Simulation summary

α-vanadium pentoxide (Pmmn), Nb incorporated on the vanadium sublattice, in the growth that favours it most by r²SCAN+rVV10 with HSE06 band edges (remark: further charges may be stable) → E_form (E_F at midgap) 0.71 eV
CsMn(CN)3 (Fm-3m), at 300 K by r²SCAN → upper cut-off frequency enclosing 90% of the integrated spectral thermal conductivity κ(ω) 318 cm⁻¹
AgAlP2S6 (C2) by r²SCAN+rVV10 → RMS atomic displacement (Ag, a axis, 298 K) 0.144 Å, rms vibrational amplitude of Ag in the b direction at 298 K 0.142 Å, u_rms of Ag along c at 298 K 0.253 Å, RMS atomic displacement (Al, a axis, 298 K) 0.093 Å, rms vibrational amplitude of Al in the b direction at 298 K 0.094 Å, u_rms of Al along c at 298 K 0.118 Å
BaCaFe4O8 (barium calcium iron oxide) (P-31m) by r²SCAN + spin-orbit coupling → magnetic anisotropy constant K 0.11 MJ/m³, magnetic anisotropy energy (MAE) 0.034 meV per magnetic atom
gallium antimonide by revTPSS → ΔE_f -0.10 eV atom⁻¹ [observed: formation enthalpy -41.9 kJ/mol, or -0.217 eV per atom]
LaY2ScSe6 (lanthanum yttrium scandium selenide) (R3) by r²SCAN+rVV10 and r²SCAN → effective mass of the hole polaron 0.95 m_0
SrIrAs (strontium iridium arsenide) (I4_1md), 193Ir Mössbauer spectrum by r²SCAN → quadrupole splitting ΔE_Q of Ir 3.35 mm/s, main component V_zz of the EFG tensor at Ir 19.2 ×10²¹ V/m², electric field gradient asymmetry η at the iridium nucleus 0.92
BaMgO2 (barium magnesium oxide) (P4/nmm), Cl incorporated on the O sublattice, site 2c at 0.25 0.25 0.66, in the growth that favours it most by r²SCAN with HSE06 band edges (remark: further charges may be stable) → E_form (E_F at midgap) 0.24 eV
intermetallic La5Ru2Au2 (Cmce) by r²SCAN → main component V_zz of the EFG tensor at Au 4.70 ×10²¹ V/m², electric field gradient asymmetry η at the gold nucleus 0.68
intermetallic V2RhPt (P4/mmm) by r²SCAN → main component V_zz of the EFG tensor at Pt 4.31 ×10²¹ V/m², electric field gradient asymmetry η at the platinum nucleus 0.00
ZnTe (P6422) by HSE06 + spin-orbit coupling → a-axis electrical conductivity per relaxation time σ/τ of the undoped material at 600 K 1.2e-05 ×10¹⁸ per Ω m s, conductivity-to-relaxation-time ratio (undoped, c direction, 600 K) 3.8e-05 ×10¹⁸ per Ω m s
ZnNiFe4O8 (R3m) by r²SCAN → Curie–Weiss θ -287 K
BaAu4Ge2 (barium gold germanide) (C2/m), 197Au Mössbauer spectrum by r²SCAN → quadrupole splitting ΔE_Q of Au -2.47 mm/s, main component V_zz of the EFG tensor at Au -22.6 ×10²¹ V/m², electric field gradient asymmetry η at the gold nucleus 0.44
Bi (01-12)–ZrS3 monolayer interface by r²SCAN+rVV10 → vertical separation d_z at the interface 3.37 Å, vacuum level (VL) shift due to the added sheet 0.687 eV
orthorhombic zirconium tungsten phosphate, W on the Zr site by r²SCAN with HSE06 band edges → full width at half maximum of the emission band at room temperature for hole capture at charge +1 0.76 eV
Ca(111) on ZrC(110) (rock salt structure) by r²SCAN+rVV10 → work of separation 2.39 J/m2, W_adh (upper limit 2 × metal surface energy) 1.12 J/m2, contact angle (CA) 0 °
Hf3GeO8 (P-43m), Al incorporated on the Hf sublattice, in the growth that favours it most by r²SCAN with HSE06 band edges → E_form (E_F at midgap) 0.90 eV
orthorhombic CaTiO3 (Pnma), Cl on O's site, site 4c at 0.48 0.25 0.58, in the growth that favours it most by r²SCAN with HSE06 band edges (remark: further charges may be stable; By its imaginary polar vibration the perfect crystal would distort at 0 K, and these numbers are for the undistorted form) → E_form (E_F at midgap) 0.40 eV
intermetallic CrPd6Au2 (P4_2/mnm), 197Au Mössbauer spectrum by r²SCAN → quadrupole splitting ΔE_Q of Au -0.56 mm/s, main component V_zz of the EFG tensor at Au -5.24 ×10²¹ V/m², electric field gradient asymmetry η at the gold nucleus 0.26
Ag7Au3Sb (silver gold antimonide) (P3m1) by r²SCAN → main component V_zz of the EFG tensor at Au 12.2 ×10²¹ V/m², electric field gradient asymmetry η at the gold nucleus 0.74, Au quadrupolar coupling constant C_Q (absolute value) 161 MHz, highest nuclear quadrupole resonance frequency of gold 87.6 MHz
amorphous Co90B10 by r²SCAN (remark: a learned potential made the glass) → tensile modulus 142.477 GPa
BaSc3(BO3)4 (R32) by r²SCAN → ΔE_f -3.09 eV atom⁻¹
IrGe13Si17P (Pm), 193Ir Mössbauer spectrum by r²SCAN → quadrupole splitting ΔE_Q of Ir -5.88 mm/s, main component V_zz of the EFG tensor at Ir -33.7 ×10²¹ V/m², electric field gradient asymmetry η at the iridium nucleus 0.92
melt-quenched amorphous N0.5714Si0.4286, Ag interstitial, mean over sites, Fermi level at the valence band's top, against fcc Ag by r²SCAN (remark: the same calculation in HSE06 failed its lab check in oxides; a learned potential made the glass) → formation energy for q = +3 1.63 eV
dreyerite (bismuth vanadate), interstitial vanadium by r²SCAN with HSE06 band edges (remark: further charges may be stable) → (+/2+) level's depth below the conduction band minimum 0.48 eV
Ba2LaTaO6 (barium lanthanum tantalum oxide) (P2_1/c), Ba on the La site by r²SCAN with HSE06 band edges (remark: further charges may be stable) → (-/0) level relative to the valence band maximum 1.08 eV, (-/0) level's depth below the conduction band minimum 4.02 eV
intermetallic Rb2Au3Tl (Pmma) by HSE06 + spin-orbit coupling → thermopower S (undoped, c direction, 300 K) -9 μV/K
intermetallic La3Au2Zn (Cmmm) by r²SCAN → main component V_zz of the EFG tensor at Au -5.83 ×10²¹ V/m², electric field gradient asymmetry η at the gold nucleus 0.57, Au quadrupolar coupling constant C_Q (absolute value) 77.1 MHz, highest nuclear quadrupole resonance frequency of gold 40.6 MHz
MnBr2Cl (Pnna) by r²SCAN → magnetic Curie temperature 102 K, mean-field estimate of the ordering temperature 151 K, Curie–Weiss θ 151 K, magnon energy bandwidth 36 meV, spin-wave stiffness 99 meV Å², micromagnetic exchange stiffness 1.6 pJ/m
Cs2KU2S7 (Cmcm) by r²SCAN+rVV10 → atomization energy per atom 4.55 eV atom⁻¹, theoretical density 4.53 g/cm^3
intermetallic TiNb3 (Fm-3m) by r²SCAN → bulk modulus divided by modulus of rigidity 7.16
Bi2Te3/BiTeCl bilayer by r²SCAN+rVV10 (remark: unreliable, as it has next to no gap) → interface dipole barrier -0.048 eV